Simulation summary

PBE gives SnGeSeS [Pm, #6] (2 + 2 superlattice) a density of 5.139 g/cm³, a mean distance to the nearest neighbour of 2.674 Å, a lattice constant a of 7.012 Å, a lattice constant b of 4.036 Å, a lattice constant c of 14.00 Å and a β of the conventional cell of 99.50 °.

LDA (VWN) gives MoWN2 [P3m1, #156] (2 + 2 superlattice) a density of states within about 0.4 eV of the Fermi level of 0.373 states/eV per atom.

PBE predicts that an ultrathin sheet of PtS2 (two layers, turned 180°, S over a deeper S) has a calculated band gap of 1.00 eV.

PBE predicts that alpha-MgSO4 has a volume of 11.5 Å³/atom. Experimentally, it has a volume of 10.96 Å³/atom (4 K, diffraction).

MACE-MPA-0 (machine-learned potential) predicts that rock-salt NaCl [Fm-3m, #225] has a volume of 23.3 Å³/atom. Experiment gives NaCl (Fm-3m) a volume of 22.43 Å³/atom (diffraction).

PBE+D3(BJ) predicts that ZrSnSe2S2 [Pm, #6] (1 + 1 superlattice) has a mean distance from S to its 3 nearest neighbours of 2.595 Å and a mean distance from Se to its 3 nearest neighbours of 2.716 Å.

WC predicts that BiRuO3 [R3c, #161] (remark: doubtful: the average over energy may be far from the value at the Fermi level itself, and can even change the other way) has a density of states within about 0.4 eV of the Fermi level of 0.567 states/eV per atom.

PBEsol predicts that Th2Sn3Bi3 [R-3m, #166] (2 + 2 superlattice) has a formation energy of -0.46 eV/atom.

PBE gives BiScO3 [P6_3/mmc, #194] a volume of 15.0 Å³/atom. When BiScO3 (C2) is measured, the volume is 13.73 Å³/atom (diffraction).

LDA predicts that VCr [P4/nmm, #129] (2 + 2 superlattice) has a volume of 11.7 Å³/atom.

optB88-vdW predicts that an ultrathin sheet of GaS has an ionization potential of 6.27 eV.

LDA predicts that an ultrathin sheet of WTe2 (two layers, turned 180°, Te over W) has an electron affinity of 3.18 eV.

rSCAN gives TiPdPtNiSi4 [Pm, #6] (2 + 2 superlattice) (remark: doubtful: it includes the strain energy of another functional's geometry) a formation energy of -0.45 eV/atom.

LDA predicts that CdMnS2 [P3m1, #156] has a largest spin moment on one atom of 4.490 μB.

PBE+D3(BJ) gives SrH2 [Fm-3m, #225] a formation energy of -0.57 eV/atom. Experimentally, SrH2 (distorted PbCl2 type, Pnma) has a formation enthalpy of -42.3 kcal/mol.

PBEsol gives GaAlAsP [Pm] (1 + 1 superlattice) a volume of 21.5 Å³/atom.